Simulation summary

Q: What does r²SCAN+D4 give for marcasite-type RuAs2?
A: The a is 5.422 Å, the cell parameter along the b axis is 6.185 Å and the unit cell dimension c is 2.988 Å.
Experiment gives RuAs2 (Pnnm) a = 5.41, b = 6.17 Å (on the paper's own axes).

Q: What does an optimally tuned hybrid with spin-orbit coupling give for cubic Cs2AgBiBr6 (on the r2SCAN+rVV10 structure)?
A: The calculated minimum direct band gap is 3.22 eV.
As measured, Cs2AgBiBr6 (Fm-3m) has a smallest direct gap of 2.5 eV (film, optical absorption).